Computed values

compound & symmetry & system & method & remark & result & measured \\
\hline
Au$_2$ScYGe$_2$ & P3m1, No. 156 & - & HSE12s+SOC & - & atomic volume 19.6 A^3/atom & - \\
MgY2GeO6 & R-3 & - & evGW@r²SCAN & - & theoretical band gap 7.86 eV & - \\
monoclinic yttrium sesquioxide & C2/m, No. 12 & under uniaxial strain of +1.5% in the [100] direction & revTPSS & - & theoretical band gap 4.11 eV & unstrained Y2O3 (Ia-3): band gap 5.6 eV (approximate value) \\
ilmenite NiTiO3 & R-3 & -1% uniaxial strain along [0001] & B3LYP & not the ground state; doubtful: the step to a band edge, which was taken from another method's bands, may not hold here & theoretical band gap 4.16 eV & - \\
Ga$_2$PdSc$_3$ & P4/mmm, No. 123 & - & DFT-PBEsol & - & electronic density of states near the Fermi level (within about 0.2 eV) 0.457 states/eV per atom; Voigt–Reuss–Hill shear modulus 39.34 GPa; Young's modulus E in the Hill approximation 103.9 GPa; single-crystal elastic constant C11 123.2 GPa; single-crystal elastic constant C12 87.49 GPa; single-crystal elastic constant C13 82.31 GPa & - \\
RuCu8 & I4/mmm & - & DFT-r2SCAN & - & atomic volume 11.8 A^3/atom & - \\
Al$_2$In$_2$La & I4/mmm, No. 139 & - & DFT-PBEsol & - & atomic volume 23.7 A^3/atom & - \\
BaHBrCl & Pm, No. 6 & P = 4 GPa & DFT-PBEsol & - & atomic volume 23.3 A^3/atom & - \\
MgTiN2 & Pmmn & - & PBEsol+SOC & doubtful: it includes the strain energy of another functional's geometry & formation energy per atom -1.18 eV/atom & - \\
NaLiTe & F-43m & - & DFT-PBEsol & - & lowest Γ-point phonon frequency excluding acoustic modes (imaginary reported as negative) 172.1 1/cm; average electronic part of the relative permittivity 4.638; long-wavelength refractive index n$_∞$ averaged over polarisation directions 2.154; double refraction (n$_e$ − n$_o$) 0.000 & - \\
chalcopyrite zinc silicon diphosphide & I-42d, No. 122 & - & DFT-PBEsol & - & theoretical band gap 1.16 eV & band gap 2.1 eV (chalcopyrite, earlier experiments on single crystals) \\
CuPt-type AgPd & - & - & DFT (LDA) & - & electronic density of states near the Fermi level (within about 0.4 eV) 0.538 states/eV per atom & - \\
AgPSe & Pnma, No. 62 & - & DFT-r2SCAN & - & electronic density of states near the Fermi level (within about 0.4 eV) 0.118 states/eV per atom & - \\
HfSi5C6 & R3 & - & MS1 & - & formation energy per atom -0.15 eV/atom & - \\
Lu$_4$Sr$_3$O$_9$ & R3, No. 146 & - & DFT-PBEsol & - & incompressibility 126 GPa & - \\
CsSnSe3 & P-1 & - & DFT-r2SCAN & - & atomic volume 36.4 A^3/atom & - \\